{"compound": "Ni2SrAs2", "space_group": "I4/mmm, #139", "system": "+3% isotropic strain within the (100) plane", "method": "PBEsol", "lattice parameter c [Å]": 10.44, "density [g/cm³]": 6.575, "nearest-neighbor distance averaged over all atoms [Å]": 2.524, "shortest center-to-vertex distance in the Sr coordination polyhedron [Å]": 3.279, "longest center-to-vertex distance in the Sr coordination polyhedron [Å]": 4.234, "lattice strain Δd/d_0 of the (100) planes [%]": -1.377, "lab value": "unstrained Ni2SrAs2 (ThCr2Si2-type tetragonal, I4/mmm): a = 4.154, c = 10.29 Å (300 K)"}